Calculated properties

According to HSE06, intermetallic HfNb<sub>3</sub>Ru<sub>2</sub>Zn<sub>2</sub> [#107] has a V/N of 16 Å^3/atom.
According to rSCAN, CsVSSe<sub>2</sub> [#2] has a largest atomic spin magnetic moment of 1.117 Bohr magnetons.
At the PBEsol+U level, aluminum tantalum oxide (AlTaO<sub>4</sub>) [#216] (in the AlVO<sub>4</sub> lattice) shows a computed VBM–CBM gap of 5.2 eV.
According to LDA, intermetallic Ag<sub>6</sub>Zn [#12] (remark: doubtful: it includes the strain energy of another functional's geometry) has a formation energy from the elements of 0.0 eV atom⁻¹.
According to PBEsol, intermetallic AlScZr<sub>2</sub> [#25] has a V/N of 21 Å^3/atom.
At the LDA level, beryllium magnesium cadmium selenide (Be<sub>3</sub>MgCd<sub>2</sub>Se<sub>6</sub>) [#5] shows a formation energy from the elements of -0.7 eV atom⁻¹.
In experiments on FePt (P4/mmm), the volume is 13.80 Å³/atom (diffraction). According to r2SCAN, L10 FePt has a V/N of 14 Å^3/atom.
According to HSE06, scandium indium zinc selenide (ScInZnSe<sub>3</sub>) [#63] has a formation energy from the elements of -1.1 eV atom⁻¹.